Computed values

DFT (r2SCAN) run on rock salt niobium carbide finished: V/N = 11 Å³ per atom [experiment: volume = 11.16 Å³/atom (diffraction)]
DFT-PBEsol run on YPtBi [F-43m] finished: V/N = 24 Å³ per atom
DFT-PBEsol run on LaP4Sc3 [Pm-3m, No. 221] finished: V/N = 20 Å³ per atom
GFN1-xTB (tight binding) run on ordered Sn0.5Ge0.5 [F-43m, No. 216], (001) plane strained biaxially by +0.8% finished: V/N = 28 Å³ per atom
DFT (r2SCAN) run on AlB2-type zirconium diboride, (10-10) plane strained biaxially by +0.5% finished: V/N = 10 Å³ per atom [experiment: unstrained ZrB2 (P6/mmm): volume = 10.18 Å³/atom (diffraction)]
PBE+D2 run on graphite (C) [P63/mmc], -1.2% biaxial strain in the (0001) plane finished: V/N = 8 Å³ per atom [experiment: unstrained C (P63/mmc): volume = 8.82 Å³/atom (diffraction)]
PET-OMat-S (machine-learned potential) run on α-tin, pressure: 1.5 GPa finished: V/N = 35 Å³ per atom [experiment: Sn (Fd-3m) at ambient pressure: volume = 34.19 Å³/atom (diffraction)]
rev-vdW-DF2 run on CPbSc3 [Pm-3m, No. 221] finished: V/N = 19 Å³ per atom
DFT-PBEsol run on ZrTi2C3 [P-3m1] finished: V/N = 11 Å³ per atom
DFT-PBE run on B1 cadmium sulfide finished: V/N = 21 Å³ per atom [experiment: CdS (F-43m): volume = 24.81 Å³/atom (diffraction)]
DFT-PBEsol run on YRu2Si2 [Fmmm] finished: V/N = 16 Å³ per atom
DFT-PBEsol run on MoNV [I41md, No. 109] finished: V/N = 11 Å³ per atom
PET-OMat-S (machine-learned potential) run on AlB2-type titanium diboride [P6/mmm, No. 191], pressure: 1.5 GPa finished: V/N = 9 Å³ per atom [experiment: TiB2 (P6/mmm) at ambient pressure: volume = 8.55 Å³/atom (diffraction)]
DFT (r2SCAN) run on Ti2AlN [P63/mmc] finished: V/N = 13 Å³ per atom
DFT (r2SCAN) run on rock salt titanium nitride [Fm-3m, No. 225] finished: V/N = 9 Å³ per atom [experiment: volume = 9.49 Å³/atom (diffraction)]
PET-OMat-S (machine-learned potential) run on calcium fluoride [Fm-3m, No. 225], (001) plane strained biaxially by +3% finished: V/N = 15 Å³ per atom [experiment: unstrained CaF2 (Fm-3m): volume = 13.59 Å³/atom (diffraction)]